DFT results

Q: What does PBE give for rock-salt SbSc (Fm3̄m, #225)?
A: The elastic Debye temperature θ_D is 284.6 K.

Task: estimate the GFN1-xTB (tight binding) result for orthorhombic CGeSi₄ (Imm2, #44).
Answer: elastic Debye temperature θ_D 540.9 K

Q: What does PET-OMAD-S (machine-learned potential) give for InB4P5 (Cm)?
A: The elastic Debye temperature θ_D is 680.2 K.

Task: estimate the PBE result for bcc Fe (Im-3m).
Answer: elastic Debye temperature θ_D 471.8 K
In experiments on Fe (Im-3m), the Debye temperature is 464 K (single crystal, from elastic constants, from literature single-crystal elastic constants).

Q: What does PBEsol give for hexagonal Si₂TaTi (P6̄m2, #187)?
A: The elastic Debye temperature θ_D is 391.3 K.

Task: estimate the SevenNet-l3i5 (machine-learned potential) result for cubic Mg₃O₄Zn (Pm3̄m, #221).
Answer: elastic Debye temperature θ_D 714.8 K

Q: What does MACE-MPA-0+D3(BJ) (machine-learned potential) give for monoclinic As₅Ga₅InP (Cm, #8)?
A: The elastic Debye temperature θ_D is 293.5 K.

Q: What does r2SCAN give for trigonal AlAs₂Ga₂Sb (P3m1, #156)?
A: The elastic Debye temperature θ_D is 329.7 K.

Task: estimate the rigid-ion Morse (force field) result for rhombohedral AlO₃Sc (R32, #155) (ordering with R32 symmetry, 88% of pairs unlike).
Answer: elastic Debye temperature θ_D 790.9 K

Task: estimate the PBE result for tetragonal Nb₃W (P4/mmm, #123).
Answer: elastic Debye temperature θ_D 243.0 K

Q: What does PBEsol give for orthorhombic BeKN (Cmce, #64)?
A: The elastic Debye temperature θ_D is 585.3 K.

Task: estimate the PET-OMAD-S (machine-learned potential) result for monoclinic Al₈As₇P (Pm, #6).
Answer: elastic Debye temperature θ_D 378.5 K

Task: estimate the PBEsol result for monoclinic AlGaIn₂Sb₄ (Cm, #8) (remark: doubtful).
Answer: elastic Debye temperature θ_D 214.8 K

Task: estimate the LDA result for tetragonal NbSi₂Ta (P4/mmm, #123).
Answer: elastic Debye temperature θ_D 376.6 K

Q: What does r2SCAN give for orthorhombic MnS (Cmc2₁, #36)?
A: The elastic Debye temperature θ_D is 274.5 K.
In experiments on MnS (NaCl type, Fm-3m), the Debye temperature is 419 K (from elastic constants).

Q: What does revPBE+D3(BJ) give for anti-CdI2-type Ag₂O?
A: The elastic Debye temperature θ_D is 248.8 K.
In the lab, Ag2O (Pn-3m) shows a Debye temperature of 90 K.

Q: What does PET-OMAD-S (machine-learned potential) give for Ga4PAs2Sb (Pmm2)?
A: The elastic Debye temperature θ_D is 303.9 K.

Task: estimate the rVV10 result for rock-salt GeSe (Fm-3m).
Answer: elastic Debye temperature θ_D 321.4 K

Task: estimate the MACE-MPA-0 (machine-learned potential) result for monoclinic AlGa₂InSb₄ (Cm, #8).
Answer: elastic Debye temperature θ_D 226.1 K

Q: What does GFN1-xTB (tight binding) give for orthorhombic Si₃Sn (Cmcm, #63)?
A: The elastic Debye temperature θ_D is 343.4 K.

Task: estimate the MACE-MPA-0 (machine-learned potential) result for monoclinic Al₄AsP₂Sb (Cm, #8).
Answer: elastic Debye temperature θ_D 376.4 K

Task: estimate the PBE+D3 result for hexagonal BaSb₂ (P6/mmm, #191).
Answer: elastic Debye temperature θ_D 133.5 K

Q: What does AM05 give for L12 AuNi₃?
A: The elastic Debye temperature θ_D is 355.7 K.

Q: What does PBEsol give for trigonal BaNa₂S₂ (P3̄m1, #164)?
A: The elastic Debye temperature θ_D is 291.9 K.

Q: What does PBE give for tetragonal CuO₂Sr?
A: The elastic Debye temperature θ_D is 477.1 K.

Q: What does LDA give for rhombohedral CNSc₂ (R3̄m, #166)?
A: The elastic Debye temperature θ_D is 736.1 K.

Q: What does PBE give for tetragonal MoNi (P4/mmm, #123)?
A: The elastic Debye temperature θ_D is 430.5 K.

Task: estimate the PBEsol result for tetragonal O₈Si₂TaY (I4̄m2, #119).
Answer: elastic Debye temperature θ_D 622.2 K

Task: estimate the PBEsol result for tetragonal LuO₄Ta (I4̄m2, #119).
Answer: elastic Debye temperature θ_D 324.7 K

Task: estimate the r2SCAN result for monoclinic Al₂As₃BiIn₂ (Pm, #6).
Answer: elastic Debye temperature θ_D 265.1 K

Task: estimate the PBE result for hexagonal Ga₂InN₃ (P6₃mc, #186).
Answer: elastic Debye temperature θ_D 498.5 K

Task: estimate the GFN1-xTB (tight binding) result for fcc Sn.
Answer: elastic Debye temperature θ_D 321.6 K
Experimentally, Sn (tetragonal, I41/amd) has a Debye temperature of 195 K (approximate).